Crystal & Symmetry & System & expt. & Functional & Remark & Result \\
\hline
Zr$_{3}$RhCu$_{2}$Al$_{3}$ & P$\bar{6}$2m & - & - & MACE-MPA-0 (machine-learned potential) & - & B$_{0}$ 113 GPa \\
Ba$_{5}$Ta$_{4}$O$_{15}$ & P$\bar{3}$m1 & (0001) in-plane biaxial strain of +3%, no out-of-plane cell relaxation & - & DFT-PBEsol & - & lowest optical-branch frequency at the BZ center (negative for an imaginary mode) 33.36 cm^-1; mean electronic dielectric constant ε$_{∞}$ 4.760; static refractive index n(0) averaged over directions 2.182; double refraction (n$_{e}$ − n$_{o}$) -0.140 \\
Ti$_{2}$Mo$_{2}$CN$_{3}$ & Imm2 & - & - & OFR2 & - & N(E) within ~0.2 eV of E$_{F}$ 0.582 states/eV per atom \\
Hf$_{3}$VN$_{4}$ & Pmm2 & - & - & DFT-HSE06 & - & N(E) within ~0.2 eV of E$_{F}$ 0.343 states/eV per atom \\
Nb$_{3}$Al$_{5}$ & Fmm2 & - & - & HSEsol & - & calculated band gap 0.00 eV \\
Ti3Pt4 & I4/mmm & - & - & DFT-r2SCAN & doubtful: two programs disagree under PBEsol & c lattice constant 19.90 angstrom \\
MgZrZn$_{2}$ & P4/mmm & - & - & PET-MAD-S 1.6 (machine-learned potential) & without LO-TO splitting & highest optical phonon frequency at Γ 231 cm^-1 \\
Ti$_{3}$W$_{3}$Si$_{4}$ & Amm2 & - & - & DFT-r2SCAN & - & volume 14.5 Å³/atom \\
NbRh$_{3}$ & Pm$\bar{3}$m & - & - & PET-OMat-S (machine-learned potential) & - & lowest optical-branch frequency at the BZ center (negative for an imaginary mode) 145.3 cm^-1 \\
CdNi$_{2}$Si$_{2}$ & I4/mmm & - & - & TM & - & N(E) within ~0.2 eV of E$_{F}$ 0.487 states/eV per atom \\
rhombohedral KNbO$_{3}$ & R3m & - & - & r2SCAN0 & - & calculated band gap 4.79 eV \\
Mg2B & P-3m1 & - & - & DFT-PBEsol & - & elastic modulus C$_{33}$ 101.4 GPa; elastic modulus C$_{44}$ 18.39 GPa; direction-averaged Drude plasma frequency 6.107 eV; in-plane Drude plasma frequency 6.456 eV; ω$_{p}$ ∥ c 5.340 eV; direction-averaged resistivity scaling figure of merit (ρ$_{0λ}$) 12.26 10⁻¹⁶ Ω m² \\
Sc2NiAg & Fm-3m & - & - & SCAN & doubtful: it includes the strain energy of another functional's geometry & formation energy -0.40 eV atom⁻¹ \\
In$_{2}$AlBAs$_{4}$ & Amm2 & under an applied pressure of 2 GPa & - & DFT-PBEsol & - & volume 22.1 Å³/atom \\
SrMgCuGa & R3m & - & - & DFT-HSE06 & - & calculated band gap 0.00 eV \\
RbNaPH & P3m1 & - & - & DFT (LDA) & - & calculated band gap 1.14 eV \\
SrCu$_{2}$SiS$_{3}$Se & P1 & (001) in-plane biaxial strain of +0.8% & - & DFT (LDA) & - & calculated lowest direct band-gap energy E$_{dir}$ 1.459 eV \\
ScBiS$_{2}$ & C2/c & uniaxially strained by -2.4% along [010] & - & DFT-PBEsol & - & cell parameter a 16.88 angstrom; unit-cell edge length b 3.549 angstrom; c lattice constant 6.360 angstrom; density 5.592 g/cm^3; avg. NN distance r$_{NN}$ 2.580 angstrom; minimum distance from Bi to its nearest neighbors 2.756 angstrom \\
CdZnTe$_{2}$ & Pmm2 & (001) in-plane biaxial strain of -1% & - & PET-OMat-S (machine-learned potential) & - & total energy per atom referenced to zero strain 0.962 meV per atom; average in-plane stress (tensile positive) -0.474 GPa \\
wurtzite BeO & P63mc & +2.25% shear strain between [1-100] and [11-20] & unstrained BeO (P63mc): band gap 10.5 eV & DFT-r2SCAN & - & calculated lowest direct band-gap energy E$_{dir}$ 8.518 eV \\
NaAg$_{2}$ScCl$_{6}$ & R$\bar{3}$ & uniaxially strained by +2% along [1$\bar{1}$00] & - & PET-OMat-S+D3(BJ) (machine-learned potential) & - & total energy per atom referenced to zero strain 0.806 meV per atom; uniaxial tensile stress (negative in compression) 0.543 GPa \\
h-BN & - & under an applied pressure of 8 GPa & BN (P63/mmc) at ambient pressure: volume 9.04 Å³/atom (diffraction) & DFT (LDA) & - & volume 7.5 Å³/atom \\
Sr$_{2}$Au$_{2}$ZnSi$_{5}$ & Amm2 & - & - & vdW-DF & - & volume 21.5 Å³/atom \\
AlB$_{4}$N$_{5}$ & I$\bar{4}$m2 & (001) in-plane biaxial strain of -0.75% & - & DFT-r2SCAN & - & total energy per atom referenced to zero strain 1.786 meV per atom; average in-plane stress (tensile positive) -5.767 GPa \\